Relaxed structures from a DFT study of Pt on B's site in BAs (F-43m)

They can include metastable forms and reference structures, such as a clean host or a free molecule. Learned potentials proposed many of the starting structures, and made any amorphous part.

A periodic cell (As27B26Pt, net moment 1 μB), relaxed in DD-RSH-CAM:
54
Lattice="-7.1767 0 7.1767 0 7.1767 7.1767 -7.1767 7.1767 0" pbc="T T T"
B -2.445 2.461 0.022
B -4.723 4.729 0.022
B -2.386 0.017 2.404
B -4.788 2.388 2.422
B -0.007 2.404 2.407
B -7.162 4.786 2.407
B -2.38 4.802 2.422
B -4.782 7.173 2.404
As -3.584 3.595 3.602
As -5.978 5.988 3.599
As -8.367 8.378 3.599
B -7.199 2.443 4.765
B -9.565 4.791 4.793
B -4.781 4.793 4.804
B -11.922 7.16 4.77
B -7.172 7.184 4.799
B -9.564 9.573 4.804
As -5.995 3.601 5.981
As -8.37 5.988 5.985
As -3.586 6.005 5.983
As -10.759 8.361 5.983
As -5.974 8.38 5.985
As -8.35 10.765 5.981
B -4.796 2.387 7.156
B -7.177 4.797 7.193
B -2.372 4.803 7.155
B -9.563 7.178 7.194
B -4.781 7.189 7.194
B -7.168 9.57 7.193
As -8.376 3.603 8.378
As -10.759 5.979 8.378
As -5.98 5.993 8.38
As -8.365 8.374 8.381
As -3.585 8.387 8.378
As -10.761 10.772 8.371
As -5.969 10.764 8.378
As -13.107 8.438 8.483
As -8.415 13.106 8.482
B -4.781 4.791 9.57
B -7.173 7.183 9.592
B -9.564 9.576 9.571
As -8.357 5.996 10.795
As -10.772 8.38 10.753
As -5.988 8.37 10.795
As -13.155 10.757 10.75
As -8.367 10.787 10.751
As -10.75 13.164 10.753
B -9.6 7.206 11.946
B -14.323 11.923 11.942
B -11.957 9.576 11.969
As -8.586 8.615 13.048
As -12.936 12.927 13.048
As -10.761 10.772 13.168
Pt -7.174 7.182 14.142

A periodic cell (As27B26Pt, charge +3), relaxed in DD-RSH-CAM with forces of up to 0.12 eV/Å left:
54
Lattice="-7.1767 0 7.1767 0 7.1767 7.1767 -7.1767 7.1767 0" pbc="T T T"
B -2.406 2.41 0.004
B -4.769 4.766 0.004
Pt -7.175 7.177 0.101
B -2.423 0.045 2.411
B -4.777 2.398 2.383
B -0.033 2.43 2.415
B -7.142 4.745 2.415
B -2.398 4.778 2.383
B -4.753 7.131 2.411
As -3.587 3.588 3.575
As -5.99 5.984 3.596
As -8.362 8.369 3.596
B -4.782 0.051 4.768
B -7.129 2.394 4.769
B -2.394 2.393 4.769
B -9.566 4.783 4.796
B -4.782 4.782 4.769
B -0.045 4.782 4.769
B -2.392 7.125 4.768
B -7.176 7.176 4.785
B -4.785 9.57 4.796
As -5.984 3.614 5.97
As -8.368 5.984 5.974
As -3.615 5.984 5.97
As -10.737 8.368 5.97
As -5.983 8.368 5.974
As -8.368 10.738 5.97
B -4.753 2.424 7.113
B -2.422 4.752 7.114
B -7.176 4.793 7.171
B -9.563 7.173 7.171
B -4.789 7.179 7.171
B -7.175 9.56 7.171
As -8.371 3.605 8.353
As -10.749 5.977 8.35
As -5.985 5.987 8.356
As -8.367 8.365 8.357
As -3.603 8.376 8.35
As -5.98 10.747 8.353
As -10.765 10.764 8.404
As -12.964 8.573 8.547
As -8.565 12.957 8.548
B -4.798 4.8 9.564
B -7.176 7.176 9.554
B -9.553 9.553 9.564
As -8.37 5.979 10.728
As -5.981 8.373 10.728
As -10.754 8.394 10.774
As -8.391 10.748 10.778
As -13.138 10.78 10.777
As -10.774 13.135 10.774
As -8.505 8.507 13.011
As -13.023 13.023 13.011
As -10.764 10.764 13.154

A periodic cell (As27B26Pt, charge -3), relaxed in DD-RSH-CAM:
54
Lattice="-7.1767 0 7.1767 0 7.1767 7.1767 -7.1767 7.1767 0" pbc="T T T"
B -7.182 4.763 2.441
B -9.582 7.167 2.449
As -3.583 3.594 3.583
As -5.977 5.992 3.571
As -8.356 8.379 3.573
B -7.185 2.454 4.765
B -9.565 4.786 4.802
B -4.78 4.804 4.8
B -7.168 7.183 4.793
B -9.557 9.567 4.8
As -5.976 3.594 5.976
As -8.368 5.985 5.986
As -3.542 5.984 5.976
As -10.775 8.37 5.979
As -5.965 8.38 5.978
As -8.368 10.789 5.978
Pt -0.19 7.045 7.058
B -9.566 2.431 7.16
B -11.939 4.782 7.156
B -7.16 4.798 7.189
B -9.562 7.189 7.188
B -4.754 7.182 7.18
B -11.99 9.548 7.207
B -7.167 9.586 7.182
B -9.609 11.909 7.215
As -8.355 3.583 8.369
As -10.777 5.995 8.367
As -5.96 5.993 8.376
As -13.18 8.367 8.397
As -8.363 8.385 8.377
As -3.536 8.374 8.365
As -10.801 10.727 8.353
As -5.977 10.802 8.367
As -8.533 12.982 8.578
B -9.551 4.805 9.571
B -11.976 7.21 9.566
B -7.169 7.182 9.586
B -14.317 9.569 9.57
B -9.565 9.576 9.588
B -4.785 9.559 9.557
B -11.947 11.967 9.588
As -10.763 8.355 10.749
As -8.363 5.985 10.786
As -5.972 8.381 10.784
As -13.164 10.773 10.752
As -8.347 10.774 10.772
As -10.757 13.186 10.781
B -9.562 7.229 11.947
B -14.303 11.948 11.95
B -11.946 9.58 11.961
B -11.926 14.322 11.951
As -8.502 8.576 13.004
As -13.013 13.028 13.038
As -10.762 10.773 13.179

A periodic cell (As27B26Pt, charge -2, net moment 1 μB), relaxed in DD-RSH-CAM:
54
Lattice="-7.1767 0 7.1767 0 7.1767 7.1767 -7.1767 7.1767 0" pbc="T T T"
B -7.189 4.778 2.423
B -9.569 7.162 2.422
B -4.785 7.194 2.419
B -7.163 9.576 2.42
As -3.588 3.59 3.587
As -5.983 5.984 3.589
As -8.369 8.372 3.589
B -9.572 4.78 4.794
B -4.783 4.789 4.805
B -7.176 7.178 4.802
B -9.568 9.568 4.805
As -5.988 3.578 5.983
As -8.376 5.979 5.987
As -3.568 5.991 5.984
As -10.783 8.365 5.983
As -5.975 8.377 5.986
As -8.364 10.78 5.984
B -7.175 4.783 7.19
B -9.575 7.178 7.189
B -4.776 7.179 7.189
B -11.965 9.571 7.208
B -7.176 9.574 7.19
B -9.566 11.959 7.21
As -8.368 3.57 8.37
As -10.789 5.985 8.369
As -5.977 5.983 8.379
As -8.373 8.374 8.379
As -3.561 8.371 8.369
As -10.766 10.765 8.361
As -5.983 10.787 8.37
As -13.115 8.429 8.485
As -8.42 13.097 8.494
B -9.561 4.795 9.568
B -7.176 7.178 9.585
B -9.571 9.572 9.583
B -4.79 9.56 9.567
B -11.957 11.96 9.583
As -8.37 5.984 10.784
As -10.774 8.359 10.757
As -5.981 8.372 10.784
As -13.171 10.759 10.758
As -8.357 10.773 10.759
As -10.755 13.174 10.758
B -9.601 7.214 11.933
B -7.207 9.609 11.935
B -14.321 11.925 11.936
B -11.926 14.318 11.933
B -11.956 9.576 11.97
As -8.541 8.559 13.002
As -12.985 12.976 13.003
As -10.764 10.766 13.179
Pt -7.183 7.171 14.196
B -9.588 9.596 14.338
B -11.94 11.937 14.338

A periodic cell (As27B26Pt, charge +1, net moment 2 μB), relaxed in DD-RSH-CAM:
54
Lattice="-7.1767 0 7.1767 0 7.1767 7.1767 -7.1767 7.1767 0" pbc="T T T"
B -2.414 0.025 2.423
B -4.782 2.394 2.392
B -0.02 2.421 2.424
B -7.155 4.758 2.424
B -2.393 4.785 2.392
B -4.761 7.153 2.423
As -3.588 3.59 3.588
As -5.982 5.982 3.605
As -8.37 8.374 3.605
B -4.763 0.014 4.756
B -7.166 2.418 4.755
B -9.57 4.783 4.792
B -4.781 4.783 4.793
B -0.01 4.761 4.755
B -7.176 7.178 4.796
B -2.413 7.165 4.756
B -9.571 9.572 4.793
B -4.782 9.573 4.792
As -5.989 3.595 5.979
As -8.374 5.981 5.981
As -3.592 5.991 5.981
As -10.761 8.365 5.981
As -5.978 8.375 5.981
As -8.363 10.76 5.979
B -9.59 2.419 7.174
B -4.785 2.395 7.152
B -7.178 4.788 7.181
B -2.39 4.784 7.152
B -9.569 7.174 7.181
B -4.783 7.182 7.181
B -7.174 9.567 7.181
B -4.762 11.936 7.174
As -8.373 3.592 8.363
As -10.766 5.978 8.362
As -5.982 5.986 8.366
As -8.37 8.369 8.366
As -3.586 8.378 8.362
As -10.764 10.766 8.387
As -5.979 10.764 8.363
As -13.045 8.492 8.547
As -8.483 13.04 8.547
B -4.792 4.793 9.568
B -7.176 7.178 9.566
B -9.56 9.562 9.568
As -8.369 5.983 10.754
As -10.759 8.378 10.768
As -5.983 8.372 10.754
As -13.153 10.771 10.767
As -8.375 10.761 10.767
As -10.77 13.154 10.768
As -8.523 8.535 13.01
As -13.006 12.997 13.01
As -10.764 10.766 13.166
Pt -7.176 7.178 14.327

A periodic cell (As27B26Pt, charge +1), relaxed in DD-RSH-CAM with forces of up to 0.26 eV/Å left:
54
Lattice="-7.1767 0 7.1767 0 7.1767 7.1767 -7.1767 7.1767 0" pbc="T T T"
B -2.473 2.478 0.049
B -4.702 4.701 0.049
B -2.391 0.019 2.38
B -4.796 2.38 2.441
B -7.163 4.782 2.381
B -2.379 4.799 2.441
B -4.785 7.16 2.38
As -3.588 3.589 3.605
As -5.987 5.987 3.58
As -8.365 8.368 3.58
B -7.203 2.439 4.785
B -9.564 4.792 4.79
B -4.791 4.795 4.786
B -11.933 7.16 4.795
B -7.176 7.178 4.783
B -2.419 7.195 4.795
B -9.561 9.561 4.786
B -4.788 9.564 4.79
B -7.149 11.917 4.785
As -5.995 3.613 5.977
As -8.369 5.987 5.979
As -3.606 5.997 5.979
As -10.747 8.359 5.979
As -5.983 8.368 5.979
As -8.357 10.743 5.977
B -4.776 2.405 7.128
B -2.399 4.774 7.128
B -7.181 4.799 7.191
B -9.559 7.173 7.191
B -4.793 7.183 7.191
B -7.171 9.556 7.191
As -8.381 3.617 8.382
As -10.741 5.972 8.382
As -5.987 5.991 8.382
As -8.365 8.365 8.382
As -3.611 8.384 8.382
As -13.073 8.465 8.447
As -5.971 10.739 8.382
As -10.764 10.766 8.377
As -8.456 13.067 8.447
B -7.189 2.397 9.558
B -4.787 4.787 9.565
B -7.176 7.178 9.597
B -9.565 9.569 9.565
As -13.149 10.748 10.746
As -8.38 10.784 10.746
As -8.35 5.996 10.809
As -10.772 8.384 10.753
As -6.002 8.36 10.809
As -10.757 13.149 10.753
As -8.607 8.632 13.102
As -12.922 12.9 13.102
As -10.764 10.766 13.151
Pt -7.176 7.178 14.118

A periodic cell (As27B26Pt, charge -1, net moment 2 μB), relaxed in DD-RSH-CAM:
54
Lattice="-7.1767 0 7.1767 0 7.1767 7.1767 -7.1767 7.1767 0" pbc="T T T"
B -2.435 2.44 0.015
B -4.725 4.723 0.015
As -3.58 3.582 3.587
As -5.978 5.978 3.569
As -8.359 8.363 3.569
B -7.199 2.428 4.771
B -9.56 4.777 4.785
B -4.782 4.786 4.786
B -7.169 7.17 4.78
B -9.555 9.555 4.786
As -5.98 3.586 5.975
As -8.364 5.976 5.975
As -3.579 5.982 5.976
As -10.758 8.359 5.976
As -5.973 8.365 5.975
As -8.357 10.755 5.975
B -7.169 4.783 7.183
B -9.559 7.169 7.183
B -4.779 7.172 7.183
B -11.937 9.584 7.173
B -7.168 9.557 7.183
B -9.577 11.934 7.173
As -8.365 3.583 8.371
As -10.759 5.973 8.371
As -5.974 5.978 8.378
As -13.08 8.445 8.437
As -8.363 8.363 8.378
As -3.578 8.368 8.371
As -10.757 10.759 8.358
As -5.973 10.757 8.371
As -8.433 13.074 8.437
B -9.549 4.791 9.584
B -11.954 7.178 9.567
B -7.169 7.17 9.588
B -4.788 9.549 9.584
B -14.338 9.566 9.567
B -9.563 9.565 9.571
B -11.951 11.953 9.572
B -7.176 11.952 9.567
B -9.559 14.34 9.567
As -10.771 8.357 10.747
As -13.158 10.744 10.746
As -8.356 10.773 10.745
As -10.743 13.16 10.747
As -8.355 5.982 10.797
As -5.983 8.358 10.797
B -9.597 7.201 11.947
B -14.315 11.912 11.948
B -11.917 14.316 11.947
B -11.953 9.563 11.962
As -8.577 8.59 13.04
As -12.936 12.926 13.039
As -10.757 10.759 13.162
Pt -7.167 7.17 14.128

A periodic cell (As27B26Pt, charge -1), relaxed in DD-RSH-CAM with forces of up to 0.20 eV/Å left:
54
Lattice="-7.1767 0 7.1767 0 7.1767 7.1767 -7.1767 7.1767 0" pbc="T T T"
B -7.16 4.768 2.427
B -9.557 7.173 2.421
B -4.78 7.168 2.421
B -7.177 9.573 2.427
As -3.58 3.582 3.587
As -5.968 5.97 3.608
As -8.369 8.371 3.608
B -4.768 4.774 4.81
B -7.169 7.17 4.804
B -9.569 9.567 4.81
As -5.989 3.57 5.973
As -8.371 5.97 5.982
As -3.561 5.992 5.976
As -10.776 8.349 5.976
As -5.966 8.37 5.982
As -8.348 10.771 5.973
B -7.171 4.774 7.182
B -9.571 7.167 7.183
B -4.767 7.174 7.183
B -11.992 9.53 7.175
B -7.166 9.567 7.182
B -9.522 11.987 7.175
As -8.367 3.568 8.362
As -10.781 5.973 8.36
As -5.971 5.975 8.365
As -8.366 8.365 8.365
As -3.556 8.368 8.36
As -10.757 10.759 8.361
As -5.97 10.773 8.362
As -13.135 8.403 8.525
As -8.379 13.114 8.525
B -9.56 4.785 9.563
B -7.169 7.17 9.568
B -9.561 9.563 9.565
B -4.777 9.556 9.563
B -11.952 11.954 9.565
As -10.766 8.361 10.746
As -13.155 10.75 10.746
As -8.359 10.767 10.746
As -10.748 13.156 10.746
As -8.363 5.977 10.764
As -5.974 8.364 10.764
B -9.596 7.197 11.913
B -7.191 9.604 11.909
B -14.322 11.913 11.91
B -11.918 14.32 11.913
B -11.949 9.567 11.962
B -9.565 11.95 11.962
As -8.539 8.562 12.985
As -12.975 12.955 12.985
As -10.757 10.759 13.169
Pt -7.169 7.17 14.182
B -9.583 9.593 14.33
B -11.931 11.924 14.33
